Simulation summary

Crystal & Space group & Case & observed & Method & Result \\
\hline
MgCo$_{2}$ & Fd-3m & parallel magnetic moments & - & WC & N(E) within ~0.2 eV of E$_{F}$ 1.185 states/eV per atom; spin polarisation near the Fermi level -66.15 %; maximum local spin moment 1.476 μ_B \\
V5Cu & P4/mmm & - & - & BLYP & N(E) within ~0.2 eV of E$_{F}$ 1.324 states/eV per atom \\
rock-salt ZrN & Fm-3m & - & shear modulus = 157 GPa (cubic rocksalt), Young's modulus = 510 GPa (fcc), C12 = 88 GPa (295 K, neutron scattering), C44 = 138 GPa (295 K, neutron scattering) & DFT (r2SCAN) & N(E) within ~0.2 eV of E$_{F}$ 0.326 states/eV per atom; average band velocity magnitude at E$_{F}$ 10.40 10⁵ m/s; isotropic shear modulus μ (Hill approximation) 157.3 GPa; Hill-averaged Young's modulus 393.7 GPa; C$_{12}$ 116.4 GPa; C$_{44}$ 124.8 GPa \\
RbKAuBr$_{4}$ & Pmmm & - & - & DFT (LDA) & N(E) within ~0.2 eV of E$_{F}$ 0.392 states/eV per atom \\
Hf$_{3}$S$_{5}$Te & P3m1 & +1.2% (0001) biaxial strain & - & vdW-DF-cx & N(E) within ~0.2 eV of E$_{F}$ 0.215 states/eV per atom \\
PdCoNi$_{4}$ & Pmmm & - & - & PBEsol+SOC & N(E) within ~0.2 eV of E$_{F}$ 1.325 states/eV per atom; maximum local spin moment 1.776 μ_B; highest atom-resolved orbital moment m$_{L}$ in absolute value 0.069 μ_B \\
Ag$_{6}$CdGe & P4/mmm & - & - & DFT-PBEsol & N(E) within ~0.2 eV of E$_{F}$ 0.285 states/eV per atom \\
Ba$_{2}$Cu$_{2}$PSbF$_{2}$ & P4mm & - & - & OFR2 & N(E) within ~0.2 eV of E$_{F}$ 0.360 states/eV per atom \\
trinickel tetraselenide & R-3m & - & - & DFT (LDA) & N(E) within ~0.2 eV of E$_{F}$ 0.451 states/eV per atom \\
LuPtC2 & P4/nmm & - & - & DFT-PBEsol & N(E) within ~0.2 eV of E$_{F}$ 0.265 states/eV per atom \\
ZrNb3CrN5 & R3m & - & - & DFT-PBEsol & N(E) within ~0.2 eV of E$_{F}$ 0.439 states/eV per atom; spin polarisation near the Fermi level -8.00 %; maximum local spin moment 2.080 μ_B \\
Pd$_{6}$AuLi & P4/mmm & - & - & WC & N(E) within ~0.2 eV of E$_{F}$ 1.036 states/eV per atom \\